{"compound": "CaIrO3", "space_group": "Cmcm", "method": "revPBE+D3", "stiffness matrix element C33 [GPa]": 341, "stiffness matrix element C44 [GPa]": 63.6, "stiffness matrix element C66 [GPa]": 78.3}
{"compound": "cubic potassium tantalate", "method": "optB88-vdW", "mean atomic volume [Å3/atom]": 12.9, "experiment": "volume = 12.69 Å³/atom (298 K, diffraction)"}
{"compound": "orthorhombic indium(I) iodide (InI)", "space_group": "Cmcm, No. 63", "method": "BEEF-vdW", "cell parameter a [Å]": 4.915, "lattice parameter b [Å]": 13.473, "lattice parameter c [Å]": 5.110, "experiment": "a = 4.763, b = 12.781, c = 4.909 Å (diffraction, on the paper's own axes)"}
{"compound": "filled skutterudite EuOs4Sb12", "method": "PBE0", "calculated band gap [eV]": 0.82}
{"compound": "tetragonal pentatantalum trisilicide", "method": "BLYP", "mean atomic volume [Å3/atom]": 16.6, "experiment": "volume = 15.76 Å³/atom (diffraction)"}
{"compound": "tetragonal BaNd2ZnO5", "space_group": "I4/mcm, No. 140", "method": "revPBE", "electronic part of the relative permittivity (εel)": 4.77}
{"compound": "O3-lithium cobalt oxide", "method": "revPBE+D3", "remark": "the highest of several in any direction", "longitudinal optical phonon frequency at the Γ point [cm⁻¹]": 642}
{"compound": "hexagonal Zr5Ge3", "space_group": "P6_3/mcm, No. 193", "method": "B3LYP", "cell parameter a [Å]": 8.146, "lattice parameter c [Å]": 5.646, "experiment": "a = 8.049, c = 5.613 Å (hexagonal Mn5Si3-type, powder, XRD Rietveld refinement)"}
{"compound": "antifluorite rubidium sulfide", "method": "PBE", "calculated direct gap Eg^dir [eV]": 2.31}
{"compound": "monoclinic K2EuSiSe5", "space_group": "P2_1/c, No. 14", "method": "PBE0", "calculated direct gap Eg^dir [eV]": 2.98, "experiment": "band gap = 2.0 eV (monoclinic)"}
{"compound": "fluorite-type praseodymium dihydride", "method": "OFR2", "cell parameter a [Å]": 5.510, "experiment": "a = 5.491 Å (diffraction)"}
{"compound": "monoclinic potassium lead chloride (KPb2Cl5)", "space_group": "P2_1/c, No. 14", "method": "r2SCAN+rVV10", "remark": "it relaxed far from the starting structure; the highest of several in any direction", "longitudinal optical phonon frequency at the Γ point [cm⁻¹]": 231}
{"compound": "monoclinic Ba6SbB3S12", "space_group": "P2_1/c, No. 14", "method": "HSEsol", "cell parameter a [Å]": 12.807, "lattice parameter b [Å]": 20.922, "lattice parameter c [Å]": 8.343, "crystallographic angle β [deg]": 101.73}
{"compound": "rutile iridium oxide", "method": "r2SCAN+D3", "Ir spin moment [μ_B]": 0.00}
{"compound": "monoclinic zirconia", "space_group": "P2_1/c, No. 14", "method": "PBE", "mean atomic volume [Å3/atom]": 12.0, "experiment": "volume = 11.74 Å³/atom (diffraction)"}
{"compound": "B2 YMg", "method": "r2SCAN+D4", "E_form [eV/atom]": -0.13, "experiment": "formation enthalpy = -25.3 kJ/mol (by calorimetry)"}
{"compound": "CaGa2O4", "space_group": "Pna21", "method": "revPBE+D3", "E_form [eV/atom]": -2.22}
{"compound": "half-Heusler YNiSb", "method": "BLYP", "mean atomic volume [Å3/atom]": 22.6, "experiment": "volume = 20.96 Å³/atom (diffraction)"}
{"compound": "orthorhombic BaV2O5(SeO3)", "space_group": "Pnma, No. 62", "system": "geometry: r2SCAN", "method": "DD-r2SCANH with spin-orbit coupling", "calculated direct gap Eg^dir [eV]": 4.15, "experiment": "band gap = 2.13 eV (powder, UV-vis diffuse reflectance)"}
{"compound": "Cs2Hg3S4", "space_group": "Ibam", "method": "revTPSS", "mean atomic volume [Å3/atom]": 29.9, "experiment": "volume = 29.19 Å³/atom (293 K, diffraction)"}
{"compound": "cubic cobalt triphosphide (CoP3)", "space_group": "Im-3, No. 204", "method": "LAK", "K0 [GPa]": 128, "experiment": "bulk modulus = 152 GPa (skutterudite)"}
{"compound": "C15 HfV2", "space_group": "Fd-3m", "method": "HSE06", "E_form [eV/atom]": -0.11}
{"compound": "monoclinic gallium(III) sulfide", "method": "r2SCANh", "mean atomic volume [Å3/atom]": 21.9, "experiment": "volume = 21.34 Å³/atom (294 K, diffraction)"}
{"compound": "forsterite (magnesium orthosilicate)", "method": "RPBE", "E_form [eV/atom]": -2.65, "experiment": "formation enthalpy = -2174.4 kJ/mol (forsterite, 298 K, assessed for consistency with phase equilibria)"}